Within MS-PBEl, CdGaSbS [R3m] (-2.4% biaxial strain in the (11-20) plane) is found to have an energy relative to the unstrained cell of 10.51 meV/atom and a mean in-plane stress, positive in tension of -2.577 GPa.
K₃BiTe₄ [I4̄3m] was studied in vdW-DF-C09, where its formation energy equals -0.69 eV per atom.
As measured, Zn2GeO4 (R-3) has a band gap of 4.68 eV. Within GW (G0W0 from HSE06), Zn₂GeO₄ [I4̄2m] is found to have a calculated smallest direct gap of 5.025 eV.
Measurements on CaSc2O4 (Pnma) find a volume of 12.20 Å³/atom (diffraction). CaSc2O4 [P21/m] was studied in r2SCAN, where its volume equals 13.0 Å³ per atom.